LDA predicts that CsCl-type MgRh [Pm-3m, #221] has an atomic volume of 14.2 Å³/atom. Measurements on it find a volume of 14.88 Å³/atom (diffraction).